Calculated properties

We ran PET-MAD-S 1.6 (machine-learned potential) on ordered In₀.₂₅Ga₀.₇₅P [Cm, monoclinic] (biaxially strained by +1.2% in the (100) plane) and found that its cell volume per atom is 21.9 Å³/atom.
When AgPdCs₂F₆ [Fm3̄m, cubic] is calculated with DFT (LDA), the cell volume per atom is 15.9 Å³/atom.
When Sn₂SrPbO₆ [Fm3̄m, cubic] is calculated with MACE-MPA-0 (machine-learned potential), the cell volume per atom is 13.9 Å³/atom.
When PbSn₃In₄ [I4̄2m, tetragonal] is calculated with MACE-MPA-0 (machine-learned potential), the cell volume per atom is 28.8 Å³/atom.
We ran DFT-PBEsol on BiCo₃Li₂O₈ [R3̄m, rhombohedral] and found that its cell volume per atom is 10.4 Å³/atom.
When ilmenite-type cadmium metastannate (biaxially strained by -1.5% in the (0001) plane) is calculated with PBEsol+D3, the cell volume per atom is 12.9 Å³/atom.
We ran MACE-MPA-0 (machine-learned potential) on ordered Mg₀.₅Zn₀.₅SnO₃ [R3, rhombohedral] and found that its cell volume per atom is 11.6 Å³/atom.
We ran GFN1-xTB (tight binding) on MoW₂NbSe₈ [Imm2, orthorhombic] and found that its cell volume per atom is 18.7 Å³/atom.
When ordered PbS₀.₅Se₀.₅ [R3̄m, rhombohedral] (biaxially strained by +0.5% in the (0001) plane) is calculated with DFT-r2SCAN, the cell volume per atom is 28.2 Å³/atom.
We ran PET-MAD-S 1.6 (machine-learned potential) on Ni₂Si (dinickel silicide) [Pnma, orthorhombic] (biaxially strained by +1.5% in the (001) plane) and found that its cell volume per atom is 10.8 Å³/atom. Measurements on unstrained Ni2Si (Pnma) find a volume of 10.92 Å³/atom (diffraction).
When CdSnGe₂N₄ [Cm, monoclinic] is calculated with DFT-r2SCAN, the cell volume per atom is 13.6 Å³/atom.
When Si₅CGe₄ [Imm2, orthorhombic] (biaxially strained by +1.5% in the (001) plane) is calculated with GFN1-xTB (tight binding), the cell volume per atom is 20.4 Å³/atom.
We ran DFT-PBEsol on Ca₂PH [P3m1, trigonal] and found that its cell volume per atom is 23.9 Å³/atom.
We ran PET-MAD-S 1.6 (machine-learned potential) on MgGa2GeN4 [I-4] and found that its cell volume per atom is 11.5 Å³/atom.
When ordered In₀.₈₇₅Al₀.₁₂₅N [Pm, monoclinic] (biaxially strained by -1% in the (001) plane) is calculated with GFN1-xTB (tight binding), the cell volume per atom is 16.5 Å³/atom.
We ran DFT-PBEsol on Al₃P₂As [P3m1, trigonal] and found that its cell volume per atom is 21.3 Å³/atom.
When ordered In₀.₆Ga₀.₄Sb [Cm, monoclinic] is calculated with DFT-PBEsol, the cell volume per atom is 32.1 Å³/atom.
We ran DFT (LDA) on Zn₃SnTe₄ [P4/mmm, tetragonal] (at p = 4 GPa) and found that its cell volume per atom is 23.0 Å³/atom.
We ran MACE-MPA-0 (machine-learned potential) on rock-salt chromium nitride [Fm3̄m, cubic] (remark: not the ground state) and found that its cell volume per atom is 8.7 Å³/atom. Measurements on CrN (Fm-3m) find a volume of 8.92 Å³/atom (diffraction).
We ran DFT (LDA) on MoHfSi₂ [Pmm2, orthorhombic] and found that its cell volume per atom is 15.5 Å³/atom.
We ran SevenNet-l3i5 (machine-learned potential) on PbAg₂GeO₄ [P3̄m1, trigonal] (at p = 6 GPa) and found that its cell volume per atom is 14.6 Å³/atom.
We ran DFT-PBEsol on Tl6ClBr5 [C2/m] and found that its cell volume per atom is 29.5 Å³/atom.
When NiCo₂Ti₂Si₄ [P3m1, trigonal] is calculated with MACE-MPA-0 (machine-learned potential), the cell volume per atom is 13.9 Å³/atom.
When Cs3Bi [Fm-3m] is calculated with revPBE+D3(BJ), the cell volume per atom is 53.1 Å³/atom.
We ran MACE-MPA-0 (machine-learned potential) on Ni₃CoGeSi₃ [Pm, monoclinic] (biaxially strained by -1.2% in the (001) plane) and found that its cell volume per atom is 12.2 Å³/atom.
We ran DFT-PBEsol on Ag3Cu2PdSn2 [R3m] and found that its cell volume per atom is 16.5 Å³/atom.
When ordered Cd₀.₅Zn₀.₅S [P3m1, trigonal] is calculated with Stillinger-Weber (force field), the cell volume per atom is 22.2 Å³/atom.
When Ta3Nb3As2P4 [Cm] (-3% biaxial strain in the (001) plane) is calculated with PET-OMAD-S (machine-learned potential), the cell volume per atom is 15.5 Å³/atom.
When AlGaO₃ [R32, rhombohedral] (biaxially strained by +2% in the (0001) plane) is calculated with MACE-MPA-0 (machine-learned potential), the cell volume per atom is 9.6 Å³/atom.
We ran PET-MAD-S 1.6 (machine-learned potential) on Al₂GaAs₃ [Imm2, orthorhombic] (biaxially strained by +1% in the (001) plane) and found that its cell volume per atom is 23.1 Å³/atom.
We ran MACE-MPA-0 (machine-learned potential) on RuZrSr₂O₆ [I4/m, tetragonal] (+2.4% uniaxial strain parallel to [001]) and found that its cell volume per atom is 13.6 Å³/atom.
We ran PET-MAD-S 1.6+D3(BJ) (machine-learned potential) on PbSiN2 [R3m] and found that its cell volume per atom is 15.0 Å³/atom.